DFT results

Sn3GeTe4 [#65]
functional: HSE06
remark: doubtful: it includes the strain energy of another functional's geometry
ΔE vs. P2/c order: -3.694 meV/atom

Ti3GeN2 [P63/mmc]
functional: MACE-MPA-0 (machine-learned potential)
lowest zone-centre optic mode frequency (negative when imaginary): 80.11 cm⁻¹

RuCuAl3 [I4mm]
functional: PBEsol
remark: doubtful: two programs disagree under PBEsol
optical constant n at 193 nm: 1.398

rock-salt ZrS
functional: MACE-MPA-0 (machine-learned potential)
mean atomic volume: 18 Å^3/atom
measured: ZrS (P4/nmm): volume = 19.88 Å³/atom (diffraction)

CaIrGaSn [#36]
functional: HSE12s+SOC
calculated E_gap: 0.0 eV

CaRhCoSnSi [#44]
functional: SevenNet-0 (machine-learned potential)
lowest zone-centre optic mode frequency (negative when imaginary): 76.12 cm⁻¹

C6H2B2Cl2O4 [P-1], at 2 GPa
functional: HSE06+D3
calculated direct gap E_g,dir: 4.519 eV

Co2Sn3 [#164]
functional: SevenNet-0 (machine-learned potential)
mean atomic volume: 18 Å^3/atom

HfSnSe2Te2 [#12]
functional: MS0
remark: doubtful: it includes the strain energy of another functional's geometry
enthalpy of formation: -0.6 eV atom⁻¹

Zr2Ti2Zn [#65]
functional: LDA
calculated E_gap: 0.0 eV

Cd2Zn4S5Te [#143], -4.5% biaxial strain in the (0001) plane, other dimensions held
functional: evGW0@r2SCAN
calculated E_gap: 3.1 eV

Mg5CuNi2O8 [#123]
functional: PBEsol
net magnetic moment μ: 0.1 μB/atom

Ta2RuGe2 [#127]
functional: PBEsol
compression modulus: 212 GPa

Au3Sn [#225]
functional: r2SCAN
calculated density: 15.23 g/cc
mean NN distance: 2.929 Å
cell length a: 6.764 Å
average Au-site bond length (8 nearest neighbors): 2.929 Å

Ag7Au [#12]
functional: SevenNet-0 (machine-learned potential)
compression modulus: 95 GPa

FePt2Ga [#139], +1% uniaxial strain along [001]
functional: PBEsol+DMFT
maximum PM-phase persistent d-shell moment: 2.681 Bohr magnetons
largest instantaneous d-electron local moment: 2.841 Bohr magnetons